Computed values

tetragonal YNi2B2C (yttrium nickel borocarbide) in I4/mmm, (1 0 0) surface plane, slab thickness = 3.5 Å / DFT (PBE) (remark: doubtful: it includes the strain energy of another functional's geometry) / γ_surf 2.1 J m-2
cubic InSb (indium antimonide) in Pa-3, (0 0 1) surface plane, slab thickness = 11.9 Å / DFT (PBE) / conduction band minimum below the vacuum level 4.2 eV [measured: InSb (zincblende, F-43m): electron affinity 4.59 eV (298 K)]
cubic SnF2 (stannous fluoride) in Fm-3m, (1 1 1) surface plane, slab thickness = 6.7 Å / LAK / ionisation energy 5.6 eV
orthorhombic Ga2SiO5 in Pnma, V_O^{0} center (site 2 of 4), 32-atom supercell, elemental reference states / PBE+D3 (remark: doubtful: it includes the strain energy of another functional's geometry) / defect formation energy 4.3 eV
3C-gallium phosphide / DFT (PBEsol) / volume per atom 21 A^3/atom [measured: volume 20.24 Å³/atom (diffraction)]
Sb3GaS4Te2 in Cm / vdW-DF-C09 / electron effective mass 0.21 m_e
YScPt2Bi2 in P-4m2, Sb substituting for Bi (site 2 of 2), 1 in 8 / DFT (PBE) (remark: doubtful: it includes the strain energy of another functional's geometry) / energy of substitution -0.7 eV
rutile titanium dioxide (1 1 0), slab thickness = 13.0 Å / PBEsol+U (remark: doubtful: it includes the strain energy of another functional's geometry) / γ_surf 0.6 J m-2 [measured: TiO2 (rutile, P42/mnm): mean surface energy 2.2 J/m² (surface enthalpy)]
TiZr2N3 in P-3m1, neutral Ti vacancy, 24-atom cell / DFT (PBE) / mean radial displacement of the defect's first coordination shell (positive outward) 0.105 Å / displacement d_max of the most displaced host atom 0.105 Å
rhombohedral SnMgSb2 in R3m, Bi_Sn center, substituted fraction x = 1/7 / r2SCAN meta-GGA (remark: doubtful) / electronic density of states near the Fermi level (within about 0.4 eV) 0.202 states/eV per atom
KBiS2 in R-3m, (11-20) surface, 4.2 Å film / HSE06@PBE / calculated Eg 3.1 eV [measured: bulk KBiS2 (R-3m): band gap 1.55 eV (powder, diffuse reflectance)]
rammelsbergite (nickel diarsenide) / DFT (PBEsol) / electronic density of states near the Fermi level (within about 0.2 eV) 0.407 states/eV per atom